Calculated properties

HSE06 hybrid DFT run on Zn2Ge2P3As (space group C2) finished: calculated smallest direct gap = 1.983 eV, hole mass (harmonic mean over directions) = 0.229 m_e
r2SCAN meta-GGA run on MgSn2S2Se (space group Immm) finished: calculated smallest direct gap = 0.989 eV
B3PW91 run on SrSe2 (space group C2/c), on the lattice of SrS2 finished: calculated smallest direct gap = 1.770 eV
r²SCANh run on Hg2Mg2Se3Te (space group P-4m2), +1.6% biaxial strain in the (100) plane, other dimensions held finished: calculated smallest direct gap = 0.959 eV
HSE06 hybrid DFT run on FrBiCl6 (space group R-3) finished: calculated smallest direct gap = 2.257 eV
HSE06 hybrid DFT run on Cs2ZrBr5I (space group I4mm), +1.6% biaxial strain in the (100) plane finished: calculated smallest direct gap = 3.445 eV
TASK run on Y3CuSnS7 (space group P63), +1% biaxial strain in the (0001) plane finished: calculated smallest direct gap = 2.232 eV
HSE06 hybrid DFT run on K3Ag3As2 (space group R-3m) finished: calculated smallest direct gap = 1.722 eV
DFT (PBEsol) run on zincblende cadmium monosulfide, +0.5% biaxial strain in the (110) plane finished: calculated smallest direct gap = 0.972 eV; vs observed: unstrained CdS (sphalerite, F-43m): band gap 2.42 eV (298 K)
DD-RSH-CAM run on Sr2CaPbTe4 (space group P2/m) finished: calculated smallest direct gap = 2.882 eV
r²SCAN+rVV10 run on GaAsO4 (space group C2221) finished: calculated smallest direct gap = 4.082 eV
HSE06 hybrid DFT run on Ba2CaWO6 (space group I4/m) finished: calculated smallest direct gap = 4.334 eV; vs observed: band gap 3.6 eV (powder, diffuse reflectance)
HSE06 hybrid DFT run on CsAuS3 (space group C2/c) finished: calculated smallest direct gap = 3.037 eV
mBEEF run on InO (space group I4/mmm), at 2 GPa finished: calculated smallest direct gap = 1.088 eV
revM06 run on NbRhPb (space group F-43m) finished: calculated smallest direct gap = 2.997 eV
TM run on Al2AsSb (space group P3m1), -0.5% biaxial strain in the (0001) plane finished: calculated smallest direct gap = 0.613 eV
DD-PBE0+SOC run on La3O4Cl (space group P4/mmm) finished: calculated smallest direct gap = 4.913 eV
DFT-LDA run on Tl3FBr2 (space group Immm) finished: calculated smallest direct gap = 1.479 eV
HSE06 hybrid DFT run on sphalerite (zinc monosulfide), +1.6% biaxial strain in the (110) plane, other dimensions held finished: calculated smallest direct gap = 3.110 eV, energy relative to the unstrained cell = 4.719 meV/atom, mean in-plane stress, positive in tension = 2.648 GPa; vs observed: unstrained ZnS (β, zincblende, F-43m): band gap 3.84 eV
DFT (PBEsol) run on Cd2Zn3S2Te3 (space group R3m), +2.4% biaxial strain in the (0001) plane, other dimensions held (remark: doubtful: the gap is so narrow that the bands may be crossed or inverted) finished: calculated smallest direct gap = 0.138 eV
DFT-LDA run on MgAl2Te4 (space group P-42m) finished: calculated smallest direct gap = 1.488 eV
DFT (PBEsol) run on NaLiCdTiO4 (space group I-4), +3% biaxial strain in the (001) plane finished: calculated smallest direct gap = 3.650 eV
HSE06+D3(BJ) run on AuSbS2 (space group Pnma) finished: calculated smallest direct gap = 1.533 eV, hole mass (harmonic mean over directions) = 0.671 m_e
HSE06 hybrid DFT run on HfPbO4 (space group P-421m), on the lattice of HfSnO4 finished: calculated smallest direct gap = 3.200 eV